{"compound": "CuFe3K2As4", "space_group": "C222", "method": "r²SCAN+rVV10", "volume [Å³ per atom]": 20.8}
{"compound": "Ni3TeO6-type WFeMn2O6", "method": "DFT (r2SCAN)", "volume [Å³ per atom]": 11.0}
{"compound": "SnMgN2", "space_group": "Pmc21", "method": "r²SCANh", "volume [Å³ per atom]": 13.8}
{"compound": "AgHgSBr", "space_group": "Pmma", "method": "r²SCAN+D4", "volume [Å³ per atom]": 26.5, "lab value": "volume 26.49 Å³/atom (diffraction)"}
{"compound": "AuMgLaLi", "space_group": "F-43m", "method": "DFT (r2SCAN)", "volume [Å³ per atom]": 22.8}
{"compound": "W2Ti3B10", "space_group": "R-3m", "method": "DFT (PBE)", "volume [Å³ per atom]": 8.8}
{"compound": "CoZnO2", "space_group": "Pna21", "method": "r²SCAN+U", "volume [Å³ per atom]": 11.9}
{"compound": "Ti4TaN5", "space_group": "I4/mmm", "method": "DFT (r2SCAN)", "volume [Å³ per atom]": 9.8}
{"compound": "PdMgLi2", "space_group": "Fm-3m", "method": "DFT (PBE)", "volume [Å³ per atom]": 15.5}
{"compound": "NiGd2Si2", "space_group": "Amm2", "method": "DFT (r2SCAN)", "volume [Å³ per atom]": 20.1}
{"compound": "Zr6Ta4N5", "space_group": "Amm2", "method": "DFT (r2SCAN)", "volume [Å³ per atom]": 14.7}
{"compound": "cubic ZnTe", "method": "DFT (PBE)", "volume [Å³ per atom]": 29.5, "lab value": "volume 28.22 Å³/atom (diffraction)"}
{"compound": "ZnBaSb", "space_group": "P-62m", "method": "DFT (r2SCAN)", "volume [Å³ per atom]": 31.5}
{"compound": "MnCoBa2O6", "space_group": "C2/m", "method": "r²SCAN+U", "volume [Å³ per atom]": 13.5}
{"compound": "PbI2", "space_group": "Cmcm", "method": "DFT (PBE)", "volume [Å³ per atom]": 48.1, "lab value": "PbI2 (R-3m): volume 41.84 Å³/atom (diffraction)"}
{"compound": "LiBeBO3", "space_group": "Cc", "method": "DFT (r2SCAN)", "volume [Å³ per atom]": 7.1, "lab value": "LiBeBO3 (P-1): volume 8.54 Å³/atom (293 K, diffraction)"}
{"compound": "Ge2As2Te5", "space_group": "P-3m1", "method": "r²SCAN+D4", "volume [Å³ per atom]": 27.4}
{"compound": "Mn4NI5", "space_group": "I-4", "method": "r²SCAN+U", "volume [Å³ per atom]": 33.9}
{"compound": "Ta3CuS6", "space_group": "Cmc21", "system": "treated as non-magnetic", "method": "DFT (PBE)", "volume [Å³ per atom]": 19.2}
{"compound": "Rh2HoH2", "space_group": "P6/mmm", "method": "DFT (r2SCAN)", "volume [Å³ per atom]": 12.0}
{"compound": "CdInS2Cl", "space_group": "P3m1", "system": "no spin", "method": "rev-vdW-DF2", "volume [Å³ per atom]": 23.0}
{"compound": "Sc4B5C11", "space_group": "Pm", "method": "DFT (PBE)", "volume [Å³ per atom]": 9.0}
{"compound": "half-Heusler LiMgBi", "space_group": "F-43m", "method": "DFT (PBE)", "volume [Å³ per atom]": 26.4}
{"compound": "VOCl", "space_group": "Pmmn", "method": "r²SCAN+U+rVV10", "volume [Å³ per atom]": 16.4, "lab value": "volume 16.44 Å³/atom (diffraction)"}